First-principles data

SevenNet-0 (machine-learned potential) predicts that TiWMn$_4$ [P$\bar{3}$m1, trigonal] has a G$_H$ of 45.61 GPa, a Hill-averaged Young's modulus of 128.9 GPa, an elastic modulus C$_{11}$ of 336.0 GPa, an elastic modulus C$_{12}$ of 230.8 GPa, an elastic modulus C$_{13}$ of 204.7 GPa and an elastic modulus C$_{33}$ of 286.8 GPa.
HSE06 gives TiPdSi [P6$_3$mc, hexagonal] a shear sound speed (polycrystalline) of 3.316 km/s and a Debye temperature from elastic constants of 446.9 K.
PBEsol gives Al3P2As [P3m1] (at 1 GPa) (remark: without LO-TO splitting) a highest phonon wavenumber at q = 0 (without LO–TO splitting) of 440 1/cm.
LDA predicts that cesium hexafluororhenate(IV) (Cs$_2$ReF$_6$) [P$\bar{3}$m1, trigonal] has a calculated bandgap of 1.27 eV.
BLYP gives Ca$_4$N$_2$ClI [R$\bar{3}$m, rhombohedral] a volume of 22.1 Å³ per atom.
PBEsol predicts that BiNbO4 [Cmc21] (-1.5% biaxial strain in the (001) plane) has a volume of 13.4 Å³ per atom. When unstrained BiNbO4 (P-1) is measured, the volume is 13.55 Å³/atom (diffraction).
PBEsol gives Na$_4$NpO$_5$ [I4/m, tetragonal] a net magnetic moment μ of 0.10 Bohr magnetons per atom.
PET-MAD-S 1.6 (machine-learned potential) gives CsKNH$_5$ [Cm, monoclinic] an E$_f$ of -0.24 eV atom⁻¹.
HSE06 predicts that Sc$_2$CuGa$_3$ [P3m1, trigonal] (remark: without LO-TO splitting) has a highest phonon wavenumber at q = 0 (without LO–TO splitting) of 272 1/cm.
MS2 predicts that NaBaHgBi [F-43m] (remark: doubtful) has an electron effective mass of 0.16 m₀.
MS-B86bl gives WSn2S6 [C2/m] (+2% uniaxial strain along [010]) a D(E) averaged from about 0.2 eV below to about 0.2 eV above E$_F$ of 0.473 states/eV per atom.
r²SCAN predicts that In$_3$AlN$_3$As [Pm, monoclinic] (-2.4% isotropic strain within the (100) plane) has a volume of 16.4 Å³ per atom.
evGW@r2SCAN predicts that PbSnS2 [Amm2] (+1% biaxial strain in the (001) plane) (remark: doubtful: the k-points may have missed a band edge, or a crossing of bands) has a calculated smallest valence-to-conduction band gap at the same k-point of 1.730 eV.
HSE06 gives TlHBr2 [I4/mcm] (+3% shear strain between [110] and [001]) an average nearest-neighbor distance of 2.139 Å, a shortest bond length from Tl to its first coordination sphere of 3.465 Å and a longest Tl–neighbour distance in the first coordination sphere of 3.553 Å.
optB88-vdW gives SrFeAl2 [P21/m] a net magnetic moment μ of 0.00 Bohr magnetons per atom.
PET-MAD-S 1.6 (machine-learned potential) predicts that Mg$_3$Pd$_4$Sn$_2$ [P$\bar{3}$m1, trigonal] has an elastic modulus C$_{44}$ of 29.65 GPa, a ν$_{VRH}$ of 0.355, a polycrystalline P-wave velocity of 4.133 km/s, a shear sound speed (polycrystalline) of 1.960 km/s and a Debye temperature from elastic constants of 255.3 K.
PET-OMAD-S (machine-learned potential) gives Rb$_2$PbS$_2$ [Ibam, orthorhombic] a min. optical phonon freq. at Γ (imag. as negative) of -41.44 1/cm.
PET-OMat-S (machine-learned potential) gives InHf$_5$N$_4$ [C2/m, monoclinic] (remark: without LO-TO splitting) a highest phonon wavenumber at q = 0 (without LO–TO splitting) of 533 1/cm.
B1WC gives B$_4$SbAs$_3$ [P$\bar{4}$3m, cubic] a volume of 14.5 Å³ per atom.
HSE12 gives antimony oxybromide (SbOBr) [P4/nmm, tetragonal] ((001) biaxial strain, ε$_∥$ = +4.5%, ε$_⊥$ = 0) an electron effective mass of 0.35 m₀.
GAM gives B6PAs3Sb2 [P3m1] an electron effective mass of 0.36 m₀.
MACE-MPA-0 (machine-learned potential) gives Ba$_2$In$_2$P$_2$O [I4/mmm, tetragonal] a G$_H$ of 23.92 GPa, a Hill-averaged Young's modulus of 62.33 GPa, an elastic modulus C$_{11}$ of 88.93 GPa, an elastic modulus C$_{12}$ of 46.90 GPa, an elastic modulus C$_{13}$ of 28.44 GPa and an elastic modulus C$_{33}$ of 90.51 GPa.
PBEsol predicts that Fe$_3$CoAl$_4$ [P4/mmm, tetragonal] has a volume of 11.4 Å³ per atom.
rVV10 predicts that TaWNb$_2$S$_8$ [P3m1, trigonal] has an E$_f$ of -1.08 eV atom⁻¹.